Calculated properties

Mn2GeO4 in P-42m by DFT-r2SCAN => highest magnetic moment on any atom 3.96 μB, μ_0M 0.00 T, energy of the lowest non-ferromagnetic order relative to the ferromagnetic state -101.3 meV per magnetic atom
intermetallic V2RuAg in I-4m2 by DFT-r2SCAN => highest magnetic moment on any atom 1.74 μB, μ_0M 0.00 T, magnitude of the spin polarization at the Fermi level 0.00 %
intermetallic BaHfAl in Cmcm by DFT-r2SCAN => highest magnetic moment on any atom 0.10 μB, μ_0M 0.00 T, magnitude of the spin polarization at the Fermi level 16 %, energy of the lowest non-ferromagnetic order relative to the ferromagnetic state 92 meV per magnetic atom
intermetallic Cr6Pt in P4/mmm by DFT-r2SCAN => highest magnetic moment on any atom 3.31 μB, μ_0M 0.07 T, magnitude of the spin polarization at the Fermi level 6 %
V3Se4 in P63/m by DFT-r2SCAN => highest magnetic moment on any atom 1.92 μB, μ_0M 0.00 T, magnitude of the spin polarization at the Fermi level 0.00 %, energy of the lowest non-ferromagnetic order relative to the ferromagnetic state -58 meV per magnetic atom
BaYZrPdAu in Cmcm by DFT-r2SCAN => highest magnetic moment on any atom 0.24 μB, μ_0M 0.00 T, magnitude of the spin polarization at the Fermi level 0.00 %, energy of the lowest non-ferromagnetic order relative to the ferromagnetic state -20 meV per magnetic atom
intermetallic Mn2Pd in Cmmm by DFT-r2SCAN => highest magnetic moment on any atom 4.03 μB, μ_0M 0.00 T, magnitude of the spin polarization at the Fermi level 0.00 %, energy of the lowest non-ferromagnetic order relative to the ferromagnetic state -158.8 meV per magnetic atom
cobalt indium phosphide Co3In2P4 in Pmc21 by r2SCAN+rVV10 => highest magnetic moment on any atom 0.35 μB, μ_0M 0.00 T, magnitude of the spin polarization at the Fermi level 0.00 %, energy of the lowest non-ferromagnetic order relative to the ferromagnetic state -4 meV per magnetic atom
gold chromium sulfide AuCrS2 in P63/mmc by DFT-r2SCAN => highest magnetic moment on any atom 2.74 μB, μ_0M 0.00 T, energy of the lowest non-ferromagnetic order relative to the ferromagnetic state -8 meV per magnetic atom
Ir2O3F in P-1 by DFT-r2SCAN (remark: the magnetic order is undecided) => highest magnetic moment on any atom 0.20 μB, μ_0M 0.00 T, magnitude of the spin polarization at the Fermi level 0.00 %, energy of the lowest non-ferromagnetic order relative to the ferromagnetic state -4 meV per magnetic atom
PrPtSn in F-43m by DFT-r2SCAN (remark: 4f moments left out) => highest magnetic moment on any atom 0.12 μB, μ_0M 0.09 T, magnitude of the spin polarization at the Fermi level 63 %, energy of the lowest non-ferromagnetic order relative to the ferromagnetic state 5 meV per magnetic atom
niobium oxide NbO2 in Pnma by DFT-r2SCAN => highest magnetic moment on any atom 0.46 μB, μ_0M 0.31 T, magnitude of the spin polarization at the Fermi level 100 %, energy of the lowest non-ferromagnetic order relative to the ferromagnetic state 12.8 meV per magnetic atom
Ge2ReO6 in P-31m by DFT-r2SCAN => highest magnetic moment on any atom 1.49 μB, μ_0M 0.00 T, energy of the lowest non-ferromagnetic order relative to the ferromagnetic state -33 meV per magnetic atom
CuRh2O4 in Pnma by r2SCAN+U => highest magnetic moment on any atom 0.48 μB, μ_0M 0.00 T, energy of the lowest non-ferromagnetic order relative to the ferromagnetic state -10 meV per magnetic atom; vs experimental value: CuRh2O4 (I41/amd): ordered moment 0.56 μB (for Cu, reduced by quantum fluctuations, at 4 K, by neutron diffraction, on a powder)
cobalt germanide Co4Ge in I4/m by DFT-r2SCAN => highest magnetic moment on any atom 1.84 μB, μ_0M 1.42 T, magnitude of the spin polarization at the Fermi level 62 %, energy of the lowest non-ferromagnetic order relative to the ferromagnetic state 90 meV per magnetic atom
pyrochlore Lu2V2O7 in Fd-3m by DFT-r2SCAN => highest magnetic moment on any atom 0.83 μB, μ_0M 0.19 T, magnitude of the spin polarization at the Fermi level 100 %, energy of the lowest non-ferromagnetic order relative to the ferromagnetic state 9 meV per magnetic atom; vs experimental value: ordered moment 0.97 μB (powder, for V, 5 K, SQUID saturation moment per V), net moment 0.176 μB/atom (at 5 K, by magnetisation measurements, on a polycrystal)